Computed values

* triclinic Re3S4Cl (P-1), +3% biaxial strain in the (001) plane: DFT (LDA) conduction-band effective mass 1.17 m_0
* h-BN, -2.4% biaxial strain in the (0001) plane: rVV10 unit-cell edge length a 2.459 angstrom, lattice parameter c 6.628 angstrom, mass per unit volume 2.375 g/cm^3, average distance from each atom to its closest neighbor 1.420 angstrom, minimum first-shell distance around B 1.420 angstrom, distance from boron to the furthest atom in its first coordination sphere 1.420 angstrom; vs experimental value: unstrained BN (hexagonal, P63/mmc): density 2.2 g/cm³; unstrained BN (hexagonal, graphite-like (B12), P63/mmc): a = 2.51, c = 6.69 Å
* trigonal NbZr2N3 (niobium zirconium nitride) (P-3m1): DFT-PBEsol formation energy -1.72 eV atom⁻¹
* alpha-quartz SiO2 (P3221), +2% uniaxial strain along [11-20]: non-SCC DFTB (tight binding) V/N 12.5 Å3/atom; vs experimental value: unstrained SiO2 (P3121): volume 12.56 Å³/atom (diffraction)
* Ti2TaNbRu4 (P4/mmm), +2% uniaxial strain along [110]: DFT-PBE energy difference ΔE with respect to the unstrained lattice 2.248 meV atom⁻¹, uniaxial stress (tension positive) 2.296 GPa
* rhombohedral SrNiV3O8 (strontium nickel vanadium oxide) (R-3m): PBE+U magnetization M 0.39 μB per atom
* hexagonal MgCu2TiO4 (magnesium copper titanium oxide) (P-6m2): rigid-ion Morse (force field) G_VRH 51.22 GPa, Young's modulus E in the Hill approximation 138.2 GPa, elastic stiffness c11 207.7 GPa, elastic stiffness c12 156.9 GPa, elastic stiffness c13 96.17 GPa, elastic stiffness c33 264.3 GPa
* ZrTiO4 (Pc), -2.4% biaxial strain in the (010) plane: DFT-PBEsol harmonic mean of the directional hole effective masses 2.057 m_0
* BiSbI6, 2D slab: PET-OMat-S (machine-learned potential) (remark: without LO-TO splitting) maximum zone-center phonon frequency (no LO-TO splitting) 155 cm^-1
* BaNi2AsP (I4mm): DFT-PBEsol formation energy -0.76 eV atom⁻¹
* MoS2, sheet, -1.6% uniaxial strain in its plane, at right angles to a shortest lattice vector: DFT-PBE E_vac − E_VBM 5.93 eV
* MnB4 (Immm), spins ferromagnetic: DFT-r2SCAN electronic DOS in a window of about ±0.4 eV centered on the Fermi energy 0.104 states/eV per atom, spin polarisation of the electronic states near the Fermi level -17.31 %, highest spin moment of any atom 0.689 Bohr magnetons
* hexagonal Ge2Sb2Te5, +2% uniaxial strain along [1-100], other dimensions held: PBE0@PBE theoretical smallest direct gap 1.024 eV; vs experimental value: unstrained Ge2Sb2Te5 (hexagonal, P-3m1): optical gap 0.5 eV
* rhombohedral Sc2AlBiO6 (scandium aluminum bismuth oxide) (R3), -1% biaxial strain in the (0001) plane: DFT-PBEsol unit-cell edge length a 5.331 angstrom, lattice parameter c 13.84 angstrom, mass per unit volume 6.171 g/cm^3, average distance from each atom to its closest neighbor 1.999 angstrom, minimum first-shell distance around Bi 2.301 angstrom, distance from bismuth to the furthest atom in its first coordination sphere 2.448 angstrom
* orthorhombic GaAl4P5 (gallium aluminum phosphide) (Imm2), at 1.5 GPa: DFT-PBEsol unit-cell edge length a 3.845 angstrom, unit-cell parameter b 19.21 angstrom, lattice parameter c 5.430 angstrom, mass per unit volume 2.752 g/cm^3, average distance from each atom to its closest neighbor 2.352 angstrom, minimum first-shell distance around Ga 2.348 angstrom
* hexagonal Hf-Lu compound HfLu (P-6m2), on the lattice of HfZr: DFT-PBE average distance from each atom to its closest neighbor 3.165 angstrom, mean bond length between the Lu site and its 12 nearest neighbours 3.191 angstrom